Simulation summary

[DFT-PBEsol] Ge1 Si5 W3 (space group I4mm): volume = 13.6 Å³ per atom
[non-SCC DFTB (tight binding)] silica (space group Fd-3m), +1.5% uniaxial strain along [111]: volume = 16.3 Å³ per atom; vs lab value: unstrained SiO2 (Fd-3m): volume 15.04 Å³/atom (diffraction)